Within PBE+D3(BJ), trigonal Te in P3121 (remark: without LO-TO splitting) is found to have a top optical phonon of 126 cm⁻¹. In experiments on Te (P3121), the highest zone-centre phonon is 141.2 cm⁻¹ (powder, Raman).

ZnK4Sb2 in C222_1, No. 20 was studied in r2SCAN meta-GGA, where its density equals 2.814 g/cm³, its mean distance to the nearest neighbour equals 3.105 Å, its lattice constant a equals 6.189 Å, its lattice constant b equals 10.38 Å, its lattice constant c equals 17.09 Å and its mean distance from the Sb site to its first shell of neighbours equals 2.474 Å.

Within DFT (PBEsol), ordered Ba0.5Ca0.5Hf0.5Zr0.5O3 in Pmmm, No. 47 (at 9 gigapascals) is found to have a longest distance from Hf to its first shell of neighbours of 2.029 Å and a change in volume of -4.668 %.

YPtZn in I4mm (+2.25% shear strain between [001] and [100]) was studied in PET-MAD-S 1.6 (machine-learned potential), where its energy relative to the unstrained cell equals 0.634 meV/atom and its shear stress equals 0.533 GPa.

Within BKS (force field), alpha-cristobalite SiO2 in P4_12_12, No. 92 is found to have an energy relative to the P3221 structure of 56.81 meV/atom.

LaLuAl2O6 in R3 (+0.5% biaxial strain in the (0001) plane) was studied in DFT (PBE), where its calculated band gap equals 5.05 eV.

Within DFT (PBE), ZnMg6O7 in R-3m, No. 166 (uniaxial ε_[0001] = +1.6%, ε_⊥ = 0) is found to have a hole mass (harmonic mean over directions) of 1.557 m_e, an energy relative to the unstrained cell of 2.351 meV/atom and a uniaxial stress, positive in tension of 5.189 GPa.

V2Re3CoGa2 in R3m was studied in MACE-MPA-0 (machine-learned potential), where its bulk modulus equals 263 GPa.